When BiMnO3 (monoclinic perovskite, C2) is measured, the ordered moment is 3.2 μB (for Mn, 20 K, neutron powder diffraction). Within r2SCAN+D4, monoclinic perovskite bismuth manganese trioxide (C2/c, monoclinic) is found to have a site-resolved spin magnetic moment of Mn of 3.80 μ_B.
Experiment gives BaMn2P2 (I4/mmm) an ordered moment of 4.2 μB (ThCr2Si2-type tetragonal, powder, for Mn, neutron diffraction). Within revPBE+D3, BaMn2P2 (I4/mmm, tetragonal) is found to have a site-resolved spin magnetic moment of Mn of 1.47 μ_B.
Experimentally, MnSi (P213) has an ordered moment of 0.4 μB (cubic B20, for Mn, 0 K). B20 manganese silicide (P213, cubic) (using the r²SCAN-relaxed structure) was studied in r2SCAN with its own U and V (remark: with U alone), where its site-resolved spin magnetic moment of Mn equals 3.42 μ_B.
manganese germanium diarsenide (I-42d, tetragonal) was studied in optB86b-vdW, where its site-resolved spin magnetic moment of Mn equals 3.67 μ_B.
Ni2In-type MnPtGa was studied in PBEsol, where its site-resolved spin magnetic moment of Mn equals 3.39 μ_B.
Experiment gives LuMnO3 (P63cm) an ordered moment of 3.7 μB (hexagonal YMnO3 type, for Mn, neutron diffraction). lutetium manganite (P63cm, hexagonal) was studied in B3LYP, where its site-resolved spin magnetic moment of Mn equals 3.22 μ_B.
Experimentally, Mn3O4 (I41/amd) has an ordered moment of 3.78 μB (hausmannite, for Mn, 29 K, tetrahedral A site). Within RPBE, Mn3O4 (I41/amd) is found to have a site-resolved spin magnetic moment of Mn of 3.84 μ_B.
In the lab, Mn2VAl (Fm-3m) shows an ordered moment of 1.5 μB (for Mn, give or take 0.3, by neutron diffraction) and an ordered moment of 0.9 μB (for V, by neutron diffraction). Within revPBE, full-Heusler Mn2VAl is found to have a site-resolved spin magnetic moment of Mn of 1.46 μ_B and a site-resolved spin magnetic moment of V of 0.85 μ_B.
When MnTiO3 (R-3) is measured, the ordered moment is 4.529 μB (for Mn, 5 K, neutron powder diffraction). Within BLYP, pyrophanite (manganese(II) titanate) is found to have a site-resolved spin magnetic moment of Mn of 3.94 μ_B.
Experimentally, BaMn2As2 (I4/mmm) has an ordered moment of 3.88 μB (tetragonal ThCr2Si2-type, for Mn, 10 K, neutron powder diffraction). barium manganese arsenide (I4/mmm, tetragonal) was studied in r2SCAN+D3, where its site-resolved spin magnetic moment of Mn equals 3.90 μ_B.
In experiments on Mn3Ir (Pm-3m), the ordered moment is 2.6 μB (L12 (AuCu3 type), for Mn). L12 Mn3Ir (Pm-3m, cubic) was studied in optB86b-vdW, where its site-resolved spin magnetic moment of Mn equals 2.53 μ_B.
Experimentally, Mn3B4 (Immm) has an ordered moment of 2.92 μB (powder, for Mn, Mn at 2(c) site, neutron diffraction). Mn3B4 (Immm, orthorhombic) was studied in r2SCAN+D3, where its site-resolved spin magnetic moment of Mn equals 2.42 μ_B.
As measured, Mn2Sb (P4/nmm) has an ordered moment of 3.87 μB (Cu2Sb type, for Mn, site M(II)). Cu2Sb-type dimanganese antimonide was studied in B3LYP, where its site-resolved spin magnetic moment of Mn equals 4.50 μ_B.
Experimentally, Pd2MnSn (Fm-3m) has an ordered moment of 4.23 μB (for Mn, magnetic and neutron diffraction study). Within rev-vdW-DF2, Heusler Pd2MnSn is found to have a site-resolved spin magnetic moment of Mn of 3.90 μ_B.
Within rev-vdW-DF2, Mn2ZnAs2 (P-3m1, trigonal) is found to have a site-resolved spin magnetic moment of Mn of 3.12 μ_B.
Within PBEsol with its own U and V, Mn3Ta2O8 (I41/a, tetragonal) (geometry optimized at the r²SCAN+U level) is found to have a site-resolved spin magnetic moment of Mn of 4.30 μ_B.